First-principles data

1. CoIrMoW in Pmmm, orthorhombic, keeping the WMoIrPt lattice: HSE06 hybrid DFT average DOS within approximately ±0.2 eV of the Fermi level 0.514 states/eV per atom, near-EF spin polarization -22.30 %, largest on-site spin moment 1.795 μ_B
2. CdGeO3 in R-3, on the lattice of ZnGeO3: DFT (PBEsol) static dielectric constant κ 10.1
3. MoTaAs₂ in Imm2, orthorhombic, (100) in-plane biaxial strain of -1%: PBEsol+DMFT calculated bandgap energy 0.00 eV
4. Gd₂N in R3̄m, rhombohedral: MACE-MPA-0 (machine-learned potential) volume 21.6 Å^3/atom
5. Sn2OF2 in C2/m: r2SCAN+rVV10 lattice parameter a 9.206 angstrom, cell parameter along the c axis 5.019 angstrom, volumetric mass density 5.365 g/cm3, average nearest-neighbor distance ⟨dNN⟩ 2.100 angstrom, conventional unit cell angle β 97.43 deg [measured: a = 9.296, b = 8.076, c = 5.074 Å (diffraction structure determination, on the paper's own axes), density = 5.11 g/cm³ (single crystal, measured density)]
6. Zn₄HgSSe₄ in R3m, rhombohedral: optB86b-vdW (remark: doubtful: it includes the strain energy of another functional's geometry) enthalpy of formation -0.58 eV/atom
7. SrHfO3 in R-3, +2% biaxial strain in the (0001) plane: DFT (PBEsol) strain energy 10.56 meV per atom, half-trace of the in-plane stress tensor (compression negative) 5.738 GPa
8. Au₂HfSr in P4/mmm, tetragonal: SevenNet-l3i5 (machine-learned potential) Hill-averaged shear modulus GH 22.65 GPa, Young's modulus (Voigt–Reuss–Hill average) 62.34 GPa, elastic modulus C11 107.1 GPa, elastic modulus C12 83.46 GPa, elastic modulus C13 63.70 GPa, elastic modulus C33 120.5 GPa
9. Ag2CO3 in P21/m: DFT (PBEsol) Hill-averaged shear modulus GH 17.72 GPa, Young's modulus (Voigt–Reuss–Hill average) 48.81 GPa, isotropic Poisson ratio (VRH) 0.377, polycrystalline longitudinal elastic wave velocity vl 3.809 km/s, speed of sound (shear waves, polycrystal) 1.690 km/s
10. WBaSe₄ in I4₁/amd, tetragonal, (001) in-plane biaxial strain of +1%: r2SCAN meta-GGA direction-averaged optical dielectric constant 4.903, isotropically averaged refractive index n(λ → ∞) 2.214
11. W₄Zn₃MgO₁₆ in P2, monoclinic: r2SCAN meta-GGA (remark: doubtful) directionally averaged hole effective mass (harmonic mean) 2.668 m_e
12. Y3Ru2In in P4/mmm, +1% biaxial strain in the (110) plane: r2SCAN meta-GGA lattice parameter a 3.467 angstrom, cell parameter along the c axis 11.07 angstrom, volumetric mass density 7.286 g/cm3, average nearest-neighbor distance ⟨dNN⟩ 2.977 angstrom, shortest center-to-vertex distance in the Y coordination polyhedron 2.896 angstrom, largest Y–ligand distance in the first coordination shell 3.467 angstrom